DFT-LDA run on ScGe (Cmcm), (001) surface, 5.6 Å film (remark: doubtful: it includes the strain energy of another functional's geometry) finished: surface energy = 1.66 J/m2
r²SCAN run on HfZrCN (P3m1, no. 156) finished: calculated band gap = 0.00 eV
GGA-PBEsol run on La2SOTe (I-4m2, no. 119) finished: calculated band gap = 1.57 eV
RPBE run on InSb (indium(III) antimonide), (110) surface, film thickness 6.8 Å finished: electron affinity = 4.17 eV [lab value: electron affinity 4.59 eV (single crystal, (110) face, photoelectric threshold minus gap)]
MACE-MPA-0 (machine-learned potential) run on NaCu4S3O (P3m1) (remark: doubtful: the cell and its end members may not have kept one structure) finished: energy of mixing from NaCu4S4 and NaCu4O4 in the P-3m1 structure = 27.98 meV/atom
DFT-LDA run on ZnTe (F-43m), Al substituting for Zn, 1 in 16 finished: calculated widest gap near the Fermi level = 0.937 eV, calculated gap between filled and empty levels = 0.000 eV [lab value: undoped ZnTe (F-43m): band gap 2.39 eV (2 K)]
PET-MAD-S 1.6+D3(BJ) (machine-learned potential) run on hexagonal tungsten silicide finished: volume = 13.1 Å³/atom [lab value: WSi2 (I4/mmm): volume 13.48 Å³/atom (diffraction)]
GGA-PBEsol run on CoV2O6 (cobalt(II) metavanadate) (C2/m, no. 12) finished: largest spin moment on one atom = 2.319 μB [lab value: ordered moment 4.77 μB (for Co, including a large orbital part, at 4 K, by neutron diffraction, on a powder)]
GGA-PBEsol run on WSiC2 (R3m, no. 160), (11-20) surface, film thickness 9.3 Å finished: density of states within about 0.2 eV of the Fermi level = 0.402 states/eV per atom
r²SCAN run on HfTa2Nb3N6 (Pm, no. 6), Zr_Nb (site 1 of 3), 1 in every 6 substituted finished: substitution energy = -1.11 eV
r²SCAN run on Ta3VO10 (Pm, no. 6) finished: lattice constant a = 3.896 Å, lattice constant b = 3.791 Å, lattice constant c = 12.72 Å, β of the conventional cell = 90.50 °
r2SCAN+rVV10 run on CrSiTe3 (chromium silicon tritelluride) (R-3, no. 148), free-standing 2D crystal, 2 monolayers finished: ionization potential = 5.23 eV
PET-MAD-S 1.6 (machine-learned potential) run on Ba3Si4 (P42/mnm, no. 136), Ba_i^0, 28-atom host supercell, Ba-rich regime finished: formation energy = 2.07 eV
PET-MAD-S 1.6 (machine-learned potential) run on HfTaMoNb2C5 (Imm2) finished: volume = 11.2 Å³/atom
r²SCAN run on Mo2S3Te, sheet (remark: doubtful) finished: hole mass (harmonic mean over directions) = 1.593 m_e
PET-MAD-S 1.6+D3(BJ) (machine-learned potential) run on As2Te3 (arsenic(III) telluride) (C2/m, no. 12), Mg_As (next to 6 Te), 1 in every 12 substituted finished: substitution energy = -1.94 eV
PET-OMat-S (machine-learned potential) run on L10 NiFe (P4/mmm), (110) surface, 5.3 Å film finished: surface energy = 2.49 J/m2
r2SCAN+D3(BJ)-ATM run on 3R-molybdenum(IV) sulfide (remark: doubtful) finished: electron effective mass = 0.66 m_e [lab value: MoS2 (P63/mmc): electron mass 0.85 m_e (approximate, electron-doped surface layer, density of order 1e13 cm-2, ARPES)]
MACE-MPA-0 (machine-learned potential) run on SiGe (P-6m2, no. 187), Ga_Si (next to 4 Si), 1 in every 36 substituted finished: substitution energy = 0.26 eV
GGA-PBE run on LaLuO3 (lanthanum lutetium oxide), (11-20) thin film, thickness t ≈ 8 Å (ordered-cell indices) finished: ionization potential = 4.17 eV
GGA-PBE run on MnCuZn2 (P4/mmm, no. 123) finished: volume = 13.2 Å³/atom
revPBE run on Li2TaNbO6 (C2, no. 5) finished: formation energy = -2.54 eV/atom
GGA-PBEsol run on PbSi4C5 (I-4), N substituting for C (4-fold site), 20% N finished: calculated widest gap near the Fermi level = 2.140 eV, calculated gap between filled and empty levels = 0.000 eV
r²SCAN run on TiGeSi (F222, no. 22) finished: formation energy = -0.44 eV/atom
r2SCAN+D3(BJ) run on Sn3S2Se4 (Cm, no. 8), free-standing 2D crystal, 1 monolayer finished: calculated band gap = 1.13 eV
SevenNet-l3i5 (machine-learned potential) run on Zr3CuAu3Pb2 (P-62m, no. 189) (remark: doubtful: it relaxed to a cell whose proportions differ from the given one's by over 8%) finished: elastic constant C11 = -98.82 GPa, elastic constant C12 = 286.9 GPa, elastic constant C13 = 90.30 GPa, elastic constant C33 = 110.9 GPa, elastic constant C44 = 23.37 GPa, highest zone-centre vibration of the computed cell = 180.7 cm⁻¹
SevenNet-l3i5 (machine-learned potential) run on Zr4C3N (R-3m, no. 166), F_N, 1 in every 4 substituted finished: substitution energy = -0.79 eV
r2SCAN+SOC run on W3GeSi5 (Fmm2, no. 42), (100) surface, film thickness 6.8 Å finished: work function = 4.34 eV
HSE06@PBE run on zinc-blende SnC (F-43m), (110) surface, 3.6 Å film, hydrogen-capped finished: calculated band gap = 3.77 eV
PET-MAD-S 1.6 (machine-learned potential) run on CaAgAs (P63/mmc, no. 194), (11-20) surface, film thickness 6.6 Å finished: surface energy = 0.94 J/m2
r²SCAN run on BaSiGe (I41md, no. 109) (remark: doubtful: it includes the strain energy of another functional's geometry) finished: energy of mixing from BaGe2 and BaSi2 in the I41/amd structure = 10.20 meV/atom
PET-OMAD-S (machine-learned potential) run on Ge2Sn (P-3m1, no. 164), (11-20) surface, slab thickness 6.3 Å, H-passivated finished: surface energy relative to the bulk and H2 molecules = 0.354 J/m²